Simulation summary

compound & space group & case & theory & remark & calculated E$_{g}$^dir [eV] & measured \\
\hline
moschelite (HgI) & I4/mmm & - & rSCAN & - & 2.167 & - \\
tin dioxide & - & two-dimensional crystal & HSE06 hybrid DFT & - & 4.618 & - \\
cubic BTO & - & - & PBE0 & - & 3.975 & band gap = 3.41 eV (thermal gap from high-temperature equilibrium conductivity (above 600 C), conductivity minimum vs PO2) \\
Y$_{5}$Ga$_{2}$N$_{7}$ & R3m, no. 160 & with the lattice vectors of In$_{5}$Ga$_{2}$N$_{7}$ & DFT (PBEsol) & - & 1.653 & - \\
SbTaO4 & Cmmm & - & DFT (PBE) & - & 0.953 & SbTaO4 (Pna21): band gap = 3.7 eV (powder, diffuse reflectance) \\
InScO$_{3}$ & R3c, no. 161 & - & DFT-LDA & - & 2.850 & - \\
SnSi$_{3}$ & P$\bar{4}$m2, no. 115 & shear strain of +2.4% between the [001] and [100] directions & GW (G0W0 from PBE) & - & 0.900 & - \\
chalcopyrite magnesium germanium phosphide & - & - & DFT-LDA & - & 1.399 & MgGeP2 (sphalerite, F-43m): band gap = 2.0 eV \\
quartz (silica) & P3$_{2}$21, no. 154 & +1% strain applied along the [0001] axis & DFT (PBE) & - & 5.943 & unstrained SiO2 (P42/mnm): optical gap = 8.75 eV (single crystal, 290 K, optical absorption threshold) \\
CdZn$_{3}$O$_{4}$ & P3m1, no. 156 & uniaxial strain ∥ [0001]: +4.5%, transverse dimensions constant & PBE+D2 & doubtful: the gap is so narrow that the bands may be crossed or inverted & 0.136 & CdZn3O4 (alloy, P63mc): band gap = 2.46 eV (film, near-band-edge luminescence) \\
YScSi$_{2}$O$_{7}$ & C2, no. 5 & +2% strain applied along the [100] axis & r2SCAN meta-GGA & - & 5.487 & - \\
Sr$_{2}$HfZrO$_{6}$ & P2$_{1}$/c, no. 14 & - & DFT-LDA & - & 3.758 & - \\
GeSi$_{3}$O$_{8}$ & P$\bar{4}$, no. 81 & uniaxial strain ∥ [100]: +3%, transverse dimensions constant & DFT (PBEsol) & - & 5.064 & - \\
wurtzite InP & P63mc & - & r2SCAN meta-GGA & - & 1.107 & InP (P63mc): band gap = 1.42 eV (nanostructure, 300 K, photoluminescence) \\
2H-WSe2 & P63/mmc & at 2 GPa & PBE+D3(BJ) & - & 1.615 & WSe2 (2H, P63/mmc) at ambient pressure: smallest direct gap = 1.73 eV \\
half-Heusler titanium cobalt antimonide & - & - & GW (G0W0 from PBEsol) & - & 2.092 & - \\